BaZrTeO6 (P-31c) was studied in r2SCAN, where its density equals 5.16 g/cm³, its energy above competing phases equals 11 meV/atom and its cohesive energy equals 5.53 eV/atom.

Within r2SCAN, cubic perovskite SrWO3 is found to have a magnetic moment of 0.00 μB/atom.

Within r²SCAN+rVV10, triclinic Bi7AuAs8S24 (P1) is found to have a bulk modulus of 40 GPa.

Within r2SCAN, Sc6Cu2O (P21/c) is found to have a magnetic moment of 0.00 μB/atom.

Within r2SCAN, a (001) slab of monoclinic La2Ni2O5 (C2/c) is found to have a surface energy of 1.29 J/m2.

tetragonal Eu3V2O7 (I4/mmm) was studied in r2SCAN, where its volume equals 12.2 Å³/atom.

Within HSE06, Ag2CdSiSe2S2 (Pc) is found to have a computed band gap of 2.14 eV.

orthorhombic AgZnGaTe3 (C222_1) was studied in the study of doping limits (r²SCAN+rVV10, against HSE06's band edges), where its p-type doping limit above the valence-band top equals 0.11 eV and its n-type doping limit below the conduction-band bottom equals 0.61 eV.

tetragonal RbAlF4 (P4/mbm) was studied in G0W0@r²SCAN, where its computed band gap by G0W0 equals 12.42 eV.

A (100) slab of cubic MoC (Fm-3m) was studied in r2SCAN, where its work function equals 4.43 eV. In the lab, MoC (phase not stated) shows a work function of 3.8 eV.

orthorhombic GeNb3Te6 (Pnma) was studied in r²SCAN+D4 (remark: the magnetic order is undecided), where its largest atomic moment equals 0.18 μB, its magnetisation equals 0.00 T, its size of the spin polarisation at Fermi level equals 0.00 % and its lead of parallel spins over the best other order equals -4 meV per magnetic atom.

Within HSE06, tetragonal Ba3Hf2O7 (I4/mmm) is found to have a computed least direct gap of 5.29 eV.

Neutral V_Pt in orthorhombic Y2PtS (Cmcm) (platinum-rich environment) was studied in r2SCAN, where its formation energy equals 2.69 eV.

Na2Ca3Al2F14 (I213) was studied in r²SCAN+rVV10, where its volume equals 12.4 Å³/atom. In experiments on it, the volume is 12.85 Å³/atom (diffraction).

Ba2CdBr6 (P21/c) was studied in r2SCAN, where its magnetic moment equals 0.00 μB/atom.

cubic OsPt15Si8 (F-43m) was studied in r2SCAN, where its volume equals 15.3 Å³/atom.

1T-HfSe2 (P-3m1) (nonmagnetic calculation) was studied in r²SCAN+rVV10, where its density equals 7.38 g/cm³ and its cohesive energy equals 5.58 eV/atom. Experiment gives HfSe2 (P-3m1) a density of 7.46 g/cm³.

Within HSE06, orthorhombic LaMgGa3O7 (Cmm2) is found to have a computed least direct gap of 4.67 eV.

A (211) slab of cubic ScNi4Zn (F-43m) (nonmagnetic calculation) was studied in r2SCAN, where its surface energy equals 2.15 J/m2.

Within G0W0 with spin-orbit coupling, La4Bi2O9 (P1) is found to have a computed band gap of 4.02 eV.

Within PBEsol against the same mixture relaxed again, rhombohedral Ti11B24As (R-3m) (compare: mixture) is found to have an energy in PBEsol above the mixture of its competing phases of 122 meV per atom.

monoclinic ordered Ga0.75Al0.25N (Pm) was studied in QSGW with the vertex, where its band gap by QSGW with the vertex equals 4.46 eV and its least direct gap by QSGW with the vertex equals 4.46 eV. Experiment gives Ga0.75Al0.25N (alloy, amorphous) an optical gap of 4.1 eV (film, from transmission cutoff near 300 nm, UV-visible transmission). Experiment gives Ga0.75Al0.25N (alloy, P63mc) a band gap of 3.95 eV (film, 106 nm, 300 K, spectroscopic ellipsometry).

Ga4SnO8 (C2/m) was studied in the study of doping limits (r²SCAN, against HSE06's band edges), where its n-type doping limit below the conduction-band bottom equals 0.21 eV and its p-type doping limit above the valence-band top equals 2.16 eV.

Within r²SCAN+rVV10, MnSi8As7S8 (P1) (remark: the magnetic order is undecided) is found to have a largest atomic moment of 3.96 μB, a magnetisation of 0.09 T and a lead of parallel spins over the best other order of -1 meV per magnetic atom.

Within r2SCAN, tetragonal Cu3SiSe4 (I-42m) is found to have a computed band gap of 0.00 eV.

Within r2SCAN, a (21-31) slab of hexagonal Pt9Ga3B4 (P-62c) is found to have a surface energy of 1.58 J/m2.

Within r²SCAN+rVV10, Wadsley–Roth Nb9VO25 is found to have a volume of 13.5 Å³/atom.

Y2Si3O9 (P63/mcm) was studied in r2SCAN (remark: without LO-TO splitting), where its highest zone-center phonon equals 1082 cm-1.

Within r²SCAN+U, La15Cu16ScO48 (R3) is found to have a bulk modulus of 171 GPa.

Within r2SCAN, a (321) slab of cubic Hf3TaRu4 (Im-3m) is found to have a surface energy of 2.52 J/m2.

orthorhombic Ni2MnTe3 (Pmmn) was studied in r²SCAN+rVV10, where its exfoliation energy equals 27.3 meV/Å² and its exfoliation energy without the dispersion term equals 10.22 meV/Å².

Within r2SCAN, a (10-11) slab of trigonal YbMn2Sb2 (P-3m1) is found to have a work function of 3.58 eV.